Simulation summary

When rock-salt BaS is calculated with PBE (remark: of the electrons alone, at long wavelengths), the refraction index is 2.18 and the refractive index anisotropy (Δn) is 0.000. Measurements on it find a refractive index of 2.155 (at 589 nm).
We ran revPBE+D3 on BaFeF4 (Cmc21, No. 36) (remark: of the electrons alone, at long wavelengths) and found that its refraction index is 1.64 and its refractive index anisotropy (Δn) is 0.0820.
When rutile MnF2 (P42/mnm) (on the r2SCAN+U structure) is calculated with HSE06 (remark: on the structure from r²SCAN+U, of the electrons alone, at long wavelengths), the refraction index is 1.51 and the refractive index anisotropy (Δn) is 0.0279. Experiment gives MnF2 (P42/mnm) a refractive index of 1.476 (rutile, single crystal) and a size of the birefringence of 0.029 (at 632 nm).
When rock-salt EuSe (Fm-3m, No. 225) is calculated with HSE06 (remark: of the electrons alone, at long wavelengths), the refraction index is 2.46 and the refractive index anisotropy (Δn) is 0.000. Experimentally, EuSe (Fm-3m) has a refractive index of 2.4 (mid-infrared).
We ran RPBE on BiMg2VO6 (Pnma, No. 62) (remark: of the electrons alone, at long wavelengths) and found that its refraction index is 1.95 and its refractive index anisotropy (Δn) is 0.186.
We ran PBE+U on orthorhombic TmFeO3 (remark: of the electrons alone, at long wavelengths) and found that its refraction index is 2.49 and its refractive index anisotropy (Δn) is 0.0860.
When rock-salt CaO (Fm-3m) (on the r2SCAN structure) is calculated with r2SCAN with independent particles and r2SCAN's gap, at 589 nm, the refraction index is 1.93 and the refractive index anisotropy (Δn) is 0.000. Experimentally, CaO (Fm-3m) has a refractive index of 1.84 (lime, average index).
We ran r²SCAN on catangasite (Ca3Ga3TaSi2O14) (cell and ions relaxed in r2SCAN+rVV10) (remark: of the electrons alone, at long wavelengths) and found that its refraction index is 1.81 and its refractive index anisotropy (Δn) is 0.0704.